DFT results

AgBaF6 [R-3m] was studied in r2SCAN, where its enthalpy of formation equals -2.24 eV atom⁻¹. tantalum hemicarbide [Pnma] was studied in r2SCAN, where its enthalpy of formation equals -0.69 eV atom⁻¹. Experimentally, Ta2C (P-3m1) has a formation enthalpy of -197.5 kJ/mol (298 K). Within r2SCAN+rVV10, Al(OH)2Cl·2H2O [C2/c] is found to have an enthalpy of formation of -1.54 eV atom⁻¹. Within r2SCAN, AlSO5H [C2/c] is found to have an enthalpy of formation of -2.00 eV atom⁻¹. Within r2SCAN+rVV10, InTeS [Cmcm] is found to have an enthalpy of formation of -0.47 eV atom⁻¹. Within r2SCAN, Au2AgO4 [I4_1/a] is found to have an enthalpy of formation of -0.19 eV atom⁻¹. Within r2SCAN+rVV10, LiRbBr2 [Cmcm] is found to have an enthalpy of formation of -1.86 eV atom⁻¹. Within r2SCAN+U, CdV2P4O14 [P-1] is found to have an enthalpy of formation of -2.46 eV atom⁻¹. Fe5ZnO8 [I-4m2] was studied in r2SCAN+U, where its enthalpy of formation equals -1.67 eV atom⁻¹. Within r2SCAN+rVV10, rhombohedral antimony triselenide is found to have an enthalpy of formation of -0.27 eV atom⁻¹. In experiments on Sb2Se3 (Pnma), the formation enthalpy is -128 kJ/mol (at 298.15 K, by direct synthesis calorimetry). Within r2SCAN, SrHfV2O8 [C2/m] is found to have an enthalpy of formation of -3.08 eV atom⁻¹. Zr7Sr2O16 [R-3] was studied in r2SCAN, where its enthalpy of formation equals -3.69 eV atom⁻¹. Within r2SCAN+rVV10, antifluorite sodium selenide [Fm-3m] is found to have an enthalpy of formation of -1.25 eV atom⁻¹. In experiments on Na2Se (Fm-3m), the formation enthalpy is -343 kJ/mol (cubic, 298 K). Within r2SCAN+U, Co3Ca2O8 [P-1] is found to have an enthalpy of formation of -1.74 eV atom⁻¹. ScKO2 [R-3m] was studied in r2SCAN, where its enthalpy of formation equals -3.02 eV atom⁻¹. Within r2SCAN+rVV10, SnZnCu2TeSe3 [Cm] is found to have an enthalpy of formation of -0.39 eV atom⁻¹. AcBr3 [P63/m] was studied in r2SCAN+rVV10, where its enthalpy of formation equals -2.39 eV atom⁻¹. Within r2SCAN, Sr2CuSe3O9 [P-1] is found to have an enthalpy of formation of -1.64 eV atom⁻¹. eldfellite-type NaVS2O8 was studied in r2SCAN+U, where its enthalpy of formation equals -1.93 eV atom⁻¹. cubic aluminum nitride [F-43m] was studied in r2SCAN, where its enthalpy of formation equals -1.61 eV atom⁻¹. As measured, AlN (hexagonal, P63mc) has a formation enthalpy of -1.648 eV/atom (298 K). NaSc(BH4)4 [Cmcm] was studied in r2SCAN, where its enthalpy of formation equals -0.30 eV atom⁻¹. Within r2SCAN+rVV10, Pb4(CO3)Cl6·H2O [P2_1/m] is found to have an enthalpy of formation of -1.42 eV atom⁻¹. barium zinc tungstate [Fm-3m] was studied in r2SCAN, where its enthalpy of formation equals -2.71 eV atom⁻¹. CuMg31O32 [Pm-3m] was studied in r2SCAN, where its enthalpy of formation equals -2.90 eV atom⁻¹.